First-principles data

[GGA-PBEsol] In6GaP2Sb5 (R3m): volume = 31.1 Å³ per atom
[AM05] VHg (R-3m) (remark: not the ground state): volume = 16.8 Å³ per atom
[GGA-PBEsol] V2Ti3Si4 (P21/c): volume = 14.1 Å³ per atom
[DFT-LDA] Cu2AuTe6 (P-31m): volume = 23.0 Å³ per atom
[r²SCAN] BaCa2Hg4 (Immm): volume = 29.7 Å³ per atom
[r2SCAN+D3(BJ)] LaAg3O4 (Pm-3n): volume = 14.1 Å³ per atom
[BEEF-vdW] Na2LiAg3C6 (R32): volume = 20.9 Å³ per atom
[GGA-PBEsol] SrAuAl2Ge (I4mm): volume = 20.5 Å³ per atom
[r2SCAN+D3(BJ)] C5H10N2Te2 (C2/c), at 2 GPa: volume = 9.5 Å³ per atom
[GGA-PBEsol] La2CrIr3P4 (P-4m2): volume = 16.7 Å³ per atom
[rev-vdW-DF2] Sr2MgBr6 (C2/m): volume = 29.4 Å³ per atom
[MACE-MPA-0 (machine-learned potential)] MoFeIr2 (P4/mmm), -1.2% uniaxial strain along [001]: volume = 13.8 Å³ per atom
[GGA-PBEsol] inverse perovskite Ti3AlN, +2.4% uniaxial strain along [001]: volume = 13.7 Å³ per atom
[HSE] Cu2ZnCdGa2S6 (P1), -1.2% biaxial strain in the (001) plane: volume = 19.8 Å³ per atom
[SCAN+rVV10] InSnSb (I4mm): volume = 26.8 Å³ per atom
[r²SCAN] andalusite (Al2SiO5): volume = 10.7 Å³ per atom; vs lab value: volume 10.71 Å³/atom (295 K, diffraction)
[MACE-MPA-0 (machine-learned potential)] TiTa7 (P4/mmm), +2% uniaxial strain along [001]: volume = 18.1 Å³ per atom
[r2SCAN+SOC] Ti3Mo2Al (P4/mmm), at 8 GPa: volume = 15.2 Å³ per atom
[r2SCAN+D3(BJ)] TiSn2NbTe8 (P3m1): volume = 29.9 Å³ per atom
[GGA-PBEsol] Mn4RhPdNi2 (Cmmm), at 10 GPa: volume = 11.1 Å³ per atom
[r²SCAN] CrSn2O6 (P42/mnm), -0.8% uniaxial strain along [110]: volume = 11.2 Å³ per atom
[GGA-PBEsol] MoCu8 (I4/mmm): volume = 11.9 Å³ per atom
[GGA-PBEsol] ordered Mg0.75Hg0.25S (P-43m): volume = 23.2 Å³ per atom
[r2SCAN+rVV10] ordered Zn0.5Hg0.5S (P21/m): volume = 23.2 Å³ per atom